Calculated properties

Within optB86b-vdW, perovskite potassium copper fluoride (No. 140) (remark: in its own antiferromagnetic order) is found to have a net magnetization of 0.00 Bohr magnetons per atom. Within rVV10, VAu<sub>2</sub> (No. 63) is found to have a V/N of 17.2 Å^3/atom. When it is measured, the volume is 15.93 Å³/atom (diffraction). Sr2AlNbO6 (Fm-3m) was studied in r2SCAN+rVV10, where its E<sub>form</sub> equals -3.37 eV/atom. Within LAK, lithium tetraborate (No. 110) is found to have a V/N of 9.0 Å^3/atom. In experiments on it, the volume is 8.89 Å³/atom (diffraction). Nb2AlC MAX phase (P63/mmc) was studied in HSE06, where its rigidity modulus μ of the isotropic aggregate equals 124 GPa, its E<sub>iso</sub> equals 304 GPa, its aggregate Poisson's ratio equals 0.225, its C11 equals 330 GPa, its C12 equals 98.7 GPa and its C13 equals 121 GPa. In the lab, it shows a shear modulus of 117 GPa (polycrystal, ultrasonic speeds of sound), a Young's modulus of 286 GPa and a Poisson's ratio of 0.21. Within HSE06, corrected for spin-orbit coupling, lead germanate (No. 143) is found to have a calculated smallest direct gap of 3.47 eV. Experiment gives Pb5Ge3O11 (P3) a band gap of 3.2 eV (single crystal, approximate). Within PBE0, covellite copper(II) sulfide is found to have an E<sub>form</sub> of -0.25 eV/atom. In experiments on it, the formation enthalpy is -53 kJ/mol (hexagonal). Within r2SCAN+rVV10, spinel magnesium chromite is found to have a calculated smallest direct gap of 2.78 eV. Experiment gives MgCr2O4 (Fd-3m) a band gap of 3.1 eV (nanostructure). C15 ZrMo<sub>2</sub> was studied in r²SCAN, where its V/N equals 18.3 Å^3/atom. When it is measured, the volume is 17.92 Å³/atom (diffraction). Within r²SCAN, Rb5Li6B11O22 (C2) is found to have a V/N of 12.4 Å^3/atom. Experiment gives Rb5Li6B11O22 (C2) a volume of 12.34 Å³/atom (153 K, diffraction). Within PBE+D3, rhombohedral potassium iodate is found to have a calculated smallest direct gap of 2.29 eV. As measured, KIO3 (P1) has an optical gap of 4.02 eV (single crystal, 298 K, optical absorption edge). AlB2-type manganese diboride was studied in HSE06, where its E<sub>form</sub> equals -0.21 eV/atom. In the lab, it shows a formation enthalpy of -94.1 kJ/mol (hexagonal, 298.15 K). CsGdZnTe3 (Cmcm) was studied in optB86b-vdW (remark: in its own antiferromagnetic order), where its net magnetization equals 0.00 Bohr magnetons per atom. Within HSE06, tetragonal barium titanate (No. 99) is found to have a calculated energy gap of 3.37 eV. Experiment gives BaTiO3 (P4mm) a band gap of 3.3 eV (tetragonal). rock-salt potassium bromide (No. 225) was studied in vdW-DF3-opt2, where its lattice parameter a equals 6.534 Å. In the lab, KBr (Fm-3m) shows a = 6.597 Å (rock salt). zinc-blende gallium antimonide (No. 216) was studied in r2SCAN+rVV10, where its ω<sub>TO</sub>(Γ) equals 227 cm-1. Experimentally, it has a zone-centre TO phonon of 231 cm⁻¹ (zincblende, 4 K).